First-principles data

compound; symmetry; system; experiment; method; remark; result
ordered Cd0.25Zn0.25Hg0.5S0.25Te0.75; Amm2, no. 38; -1.6% equibiaxial strain in (001); -; r²SCAN; -; "energy relative to the unstrained cell 2.392 meV/atom; mean in-plane stress, positive in tension -0.779 GPa"
B2 CoFe; Pm-3m, no. 221; -; ordered moment 2.9 μB (for Fe, ordered alloy, neutron diffraction and magnetometer); r²SCAN-L; -; "density of states within about 0.2 eV of the Fermi level 0.679 states/eV per atom; mean Fermi velocity 4.175 10⁵ m/s; spin polarisation near the Fermi level -56.74 %; largest spin moment on one atom 2.851 μB"
Ca2VO3; Immm, no. 71; -1.6% [010] uniaxial strain; -; PBEsol; -; computed band gap 1.27 eV
ordered Si0.5Ge0.25Sn0.25; Fmm2, no. 42; +0.5% [001] uniaxial strain; -; r²SCAN; -; "energy relative to the unstrained cell 0.170 meV/atom; uniaxial stress, positive in tension 0.463 GPa"
SrSiO3 (strontium metasilicate); Pm-3m, no. 221; -0.8% [110] uniaxial strain; -; WC; -; computed band gap 2.91 eV
MoTiSiGe3; C2, no. 5; -; -; r²SCAN; -; "density 7.167 g/cm³; mean distance to the nearest neighbour 2.560 Å; lattice constant a 4.841 Å; lattice constant b 8.630 Å; lattice constant c 4.953 Å; β of the conventional cell 119.2 °"
RbTl3In4Se4; Cm, no. 8; -; -; AM05; -; computed band gap 0.00 eV
OsIn3; P4_2/mnm, no. 136; -; -; HSE06; -; computed band gap 0.79 eV
LaPt2Au; P4/mmm; -; -; PET-OMAD-S (machine-learned potential); -; "shear modulus (Hill average) 26.56 GPa; Young's modulus (Hill average) 74.88 GPa; elastic constant C11 163.1 GPa; elastic constant C12 120.2 GPa; elastic constant C13 127.6 GPa; elastic constant C33 166.2 GPa"
CaCoMnGe2; I-4m2, no. 119; -; -; RPA@PBEsol; doubtful: it includes the strain energy of another functional's geometry; formation energy -0.40 eV/atom
CuAu-ordered In0.5Ga0.5P; P-4m2, no. 115; -; -; GFN1-xTB (tight binding); -; energy of mixing from InP and GaP in the F-43m structure -126.9 meV/atom
NaInI4; I-4; -; NaInI4 (P21/c): volume 42.34 Å³/atom (diffraction); r²SCAN+rVV10; -; volume 45.1 Å³/atom
TiC (titanium(IV) carbide); P-6m2, no. 187; cell parameters taken from TiN; -; PBEsol+DMFT; -; "largest lasting moment of a d shell in the paramagnet 0.044 μB; largest instantaneous moment of a d shell 1.498 μB; mass enhancement of the quasiparticles 1.063"
SrAg2SiS3Se; P1; -; -; PBEsol; without LO-TO splitting; highest zone-center phonon frequency 505 cm-1
AlBN2; R3m; -; -; r²SCAN; doubtful; lattice thermal conductivity along the c axis at 300 K 30.90 W/(m K)
ZrTaAlC; P6_3mc, no. 186; -; -; WC; -; density of states within about 0.2 eV of the Fermi level 0.326 states/eV per atom
ordered HgS0.25Se0.5Te0.25; Pmm2, no. 25; -; -; r²SCAN+D3(BJ)-ATM; -; formation energy -0.22 eV/atom
PbGe2Te3; Cm, no. 8; under biaxial strain of +2% in the (001) plane, other dimensions fixed; -; r²SCAN; -; "mean distance to the nearest neighbour 2.859 Å; shortest distance from Te to its first shell of neighbours 2.792 Å; longest distance from Te to its first shell of neighbours 3.717 Å"
Au4Pb4BiSb3; P-43m, no. 215; -; -; r²SCAN; -; computed band gap 0.00 eV
B2 RuAl; Pm-3m; -; volume 13.39 Å³/atom (diffraction); r²SCAN; -; volume 13.3 Å³/atom
WMo2S4Te2; Cm, no. 8; +2% [010] uniaxial strain; -; r²SCAN+D3(BJ); -; volume 20.7 Å³/atom
BiScS3; P2_1/m, no. 11; cell parameters taken from BiInS3; -; HSE06; -; computed band gap 2.32 eV
Cs2NaLiS2; P-4m2; -; -; PBEsol; without LO-TO splitting; highest zone-center phonon frequency 301 cm-1
BaSe3 (barium triselenide); P-42_1m, no. 113; -; -; rev-vdW-DF2; -; formation energy -1.10 eV/atom
Mg6TeS5; Cm, no. 8; -; -; HSE06+D3(BJ); -; computed band gap 3.39 eV
anti-CdI2-type Ti2O; P-3m1; +2% uniaxial strain along [1-100], other dimensions held; -; PBEsol; -; lowest optical phonon at the zone centre (negative if imaginary) 147.2 cm⁻¹
MgPbSSe; P-6m2, no. 187; -; -; r²SCAN+rVV10; doubtful; mean electron effective mass 0.69 m_e
ZrTiPdPtSi2; I2_12_12_1, no. 24; -; -; Hartree-Fock; -; "transverse speed of sound in a polycrystal 3.320 km/s; elastic Debye temperature 418.0 K"
Ca3Li2Al; P4/mmm; -; -; optB88-vdW; doubtful: it includes the strain energy of another functional's geometry; formation energy -0.10 eV/atom
SrPd2SiAs; I4mm, no. 107; cell parameters taken from SrPd2SiP; -; HSE12; -; density of states within about 0.2 eV of the Fermi level 0.303 states/eV per atom
Zr2Si (dizirconium silicide); P6_3/mmc, no. 194; -; -; rSCAN; -; density of states within about 0.2 eV of the Fermi level 0.330 states/eV per atom
Zr2CAs; R3m, no. 160; -; -; PBEsol; -; formation energy -1.02 eV/atom